Crystal, Space group, measured, Theory, Remark, Result
InCr4S8, F-43m, -, the RPA on formation and cohesion (on r²SCAN's orbitals), from fcc In, formation energy by the RPA -0.86 eV per atom
BaAl3Si, "I4mm, no. 107", -, the RPA on formation and cohesion (on r²SCAN's orbitals), -, formation energy by the RPA -0.31 eV per atom; cohesive energy by the RPA 3.49 eV per atom
Heusler Co2MnGa, -, "formation enthalpy -120 kJ/mol (powder, 298 K, high-temperature direct synthesis calorimetry)", the RPA on formation and cohesion (on r²SCAN's orbitals), from ferromagnetic hcp Co and α-Mn, formation energy by the RPA -0.20 eV per atom